## Ga4AlAs4Sb (Imm2), -3.6% axial strain in the [001] direction
PET-MAD-S 1.6 (machine-learned potential) results
volume per atom: 23.7 Å³/atom

## LuScO3 (R3m)
PBE results
volume per atom: 13.4 Å³/atom

## AlN (F-43m), +1.6% biaxial strain in the (001) plane
MEAM (force field) results
volume per atom: 10.5 Å³/atom
observed: unstrained AlN (P63mc): volume 10.43 Å³/atom (diffraction)

## ZrTa (P-3m1)
PBEsol results
density of electronic states g(E) within roughly 0.2 eV on either side of the Fermi level: 1.480 states/eV per atom
Fermi-surface average of vF: 3.000 10⁵ m/s

## Na2TeCl3Br3 (R3m)
PBEsol results
CBM effective mass: 0.44 m_e

## SnSSe (P3m1), cell parameters taken from GeSSe
TPSS results
calculated smallest direct gap: 1.391 eV

## Ge7Si (Amm2)
GFN1-xTB (tight binding) results
remark: doubtful: the gap is so narrow that the bands may be crossed or inverted
calculated E_gap: 0.07 eV

## AlBN2 (P-3m1)
LDA results
calculated E_gap: 1.74 eV

## TiNiSi (P-62m)
optB86b-vdW results
remark: doubtful
density of electronic states g(E) within roughly 0.2 eV on either side of the Fermi level: 0.421 states/eV per atom

## V2S3Se, 2D slab
PBEsol results
formation energy: -0.88 eV per atom

## PdSi2 (P63/mmc)
PET-OMat-S (machine-learned potential) results
formation energy: 0.13 eV per atom

## beta-NaS, -0.5% (0001) biaxial strain
PBEsol results
remark: without LO-TO splitting
top zone-centre optical mode: 441 1/cm
observed: unstrained NaS (P63/mmc): highest zone-centre phonon 450 cm⁻¹ (powder, Raman)

## NiV2O3F6 (Cc)
r2SCAN results
largest local spin magnetic moment μ_spin: 1.750 μ_B

## Na2Te (P63/mmc), at 0.5 GPa
PBE0+D4 results
calculated E_gap: 2.37 eV

## W2S3Se, sheet
PBE0@PBE results
calculated E_gap: 3.02 eV

## ZnIrP2 (R3m)
PBEsol results
theoretical density: 7.140 g/cm^3
⟨dNN⟩: 2.270 angstrom
lattice parameter a: 3.759 angstrom
unit-cell parameter c: 18.22 angstrom
avg. NN distance at the Ir site (4 neighbors): 2.256 angstrom